[PBEsol] YAu2Ge2 [I4/mmm] (remark: without LO-TO splitting): top zone-centre optical mode = 288 cm-1
[r2SCAN] cesium hexafluoroaurate(V) (CsAuF6) [R-3m], biaxially strained by +1% in the (0001) plane (remark: without LO-TO splitting): top zone-centre optical mode = 625 cm-1; vs experimental value: unstrained CsAuF6 (R-3): highest zone-centre phonon = 640 cm⁻¹ (powder, infrared absorption)
[PBEsol] hexagonal InGaO3 [P63/mmc] (remark: without LO-TO splitting): top zone-centre optical mode = 650 cm-1
[rVV10] HfTeSe [C2/m], biaxially strained by -1.5% in the (100) plane (remark: without LO-TO splitting): top zone-centre optical mode = 198 cm-1